First-principles data

When a (001) film of Au2Cu3Al2 (about 13 Å thick (on the ordered crystal's own axes), with In for the outermost Al) is calculated with TASK, the mean density of states in a window of roughly ±0.2 eV centred on E_F is 0.277 states/eV per atom.

When O substituting for N (site 4 of 5) in In3Ga3N5As (Cm) (1 in 15) is calculated with hybrid DFT (HSE06), the mean density of states in a window of roughly ±0.4 eV centred on E_F is 0.039 states/eV per atom.

When orthorhombic FeAsO4 (iron(III) arsenate) (Pmn21, no. 31) is calculated with DFT (r2SCAN) (remark: not the ground state), the largest single-site spin moment (m_max) is 4.147 Bohr magnetons. Measurements on FeAsO4 (P21/c) find an ordered moment of 4.01 μB (for Fe, 4.2 K, time-of-flight neutron powder diffraction).

We ran DFT-PBEsol on the (110) surface of FeCoPt4Ni4 (P4mm) (3.8 Å film) and found that its mean density of states in a window of roughly ±0.2 eV centred on E_F is 1.323 states/eV per atom and its largest single-site spin moment (m_max) is 3.123 Bohr magnetons.

We ran mBEEF on neutral V_Co (6-fold site) in tetragonal Co5Se8 (I-4m2, no. 119) (26-atom cell, Se-rich) (remark: doubtful: it includes the strain energy of another functional's geometry) and found that its formation energy is 1.38 eV.

We ran DFT-PBEsol on neutral Cu_Al (site 2 of 4) in triclinic Rh2CuAgAl8 (P-1, no. 2) (24-atom cell, from the pure elements) and found that its formation energy is -0.26 eV.

When neutral S_Pt (site 4 of 4) in triclinic Pt4SSe5Te2 (P1, no. 1) (24-atom cell) is calculated with rVV10, the mean density of states in a window of roughly ±0.4 eV centred on E_F is 0.332 states/eV per atom.

We ran r²SCAN+D3(BJ) on a 2D sheet of monoclinic USeO5 (P21/m, no. 11) (1 layer) and found that its energy of cleavage is 0.40 J m-2.

When a (001) slab of cubic NiBiSe (P213, no. 198) (6.1 Å film) is calculated with HISS (remark: doubtful: it includes the strain energy of another functional's geometry), the surface energy γ is 0.38 J m-2.

When triclinic W2SnTe4Se2 (P1, no. 1) is calculated with EV93, the mean density of states in a window of roughly ±0.4 eV centred on E_F is 0.423 states/eV per atom.

When MgGaNO (Pca21) is calculated with HISS, the computed bandgap energy is 4.24 eV.

We ran r²SCAN+rVV10 on a (100) slab of tetragonal CaRhGa3 (I4mm, no. 107) (8.4 Å film) and found that its work function Φ is 3.68 eV.

We ran DFT (LDA) on a (001) slab of orthorhombic HfPtPd2 (Cmcm, no. 63) (4.6 Å film) and found that its mean density of states in a window of roughly ±0.2 eV centred on E_F is 0.523 states/eV per atom.

We ran DFT (LDA) on a slab cut parallel to the (110) plane of Zr2MoCu (about 7 Å thick, with Ni for the outermost Cu) and found that its work function Φ is 3.93 eV.

When a (100) slab of tetragonal CaIr2GaSi (P4/nmm, no. 129) (6.2 Å film) is calculated with r²SCAN+SOC, the mean density of states in a window of roughly ±0.2 eV centred on E_F is 0.412 states/eV per atom.

When monoclinic CoRuAg3Cu3 (P2/m, no. 10) is calculated with hybrid DFT (HSE06) (remark: doubtful: it includes the strain energy of another functional's geometry), the mixing energy relative to Co2Ag3Cu3 and Ru2Ag3Cu3 in the R-3m structure is -28.79 meV/atom.

When the (110) surface of TiV2Cr (P4/mmm) (6.2 Å film) is calculated with DFT (r2SCAN), the work function Φ is 4.69 eV.

When neutral O_i in monoclinic In4Ga3BP8 (P2, no. 3) (32-atom cell) is calculated with hybrid DFT (HSE06), the computed widest gap in the density of states around E_F is 1.716 eV and the computed E_LUMO − E_HOMO is 1.716 eV.

We ran optPBE-vdW on tetragonal MgHg4O5 (I4/m, no. 87) and found that its computed bandgap energy is 0.00 eV.

When the (110) surface of W3MoCr2 (P4/mmm) (6.5 Å film) is calculated with BLYP (remark: doubtful: it includes the strain energy of another functional's geometry), the surface energy γ is 2.50 J m-2.

We ran RS-DDH on Au_Ni in orthorhombic Mg2NiO4 (Imma, no. 74) (1 in 8) and found that its total spin moment per cell is 1 Bohr magnetons and its largest single-site spin moment (m_max) is 0.656 Bohr magnetons.

When triclinic WCo (P-1, no. 2) is calculated with optPBE-vdW, the computed bandgap energy is 0.00 eV.

When tetragonal IrGaAl4 (I41/amd, no. 141) is calculated with PET-OMAD-S (machine-learned potential), the minimum optical phonon frequency ω_min at the Γ point (imaginary modes negative) is 102.5 1/cm.

We ran r²SCAN+D3(BJ)-ATM on neutral Cl_i in monoclinic VH4O2Cl2 (C2/m, no. 12) (45-atom cell) (remark: not the ground state) and found that its total spin moment per cell is 14 Bohr magnetons and its largest single-site spin moment (m_max) is 2.274 Bohr magnetons.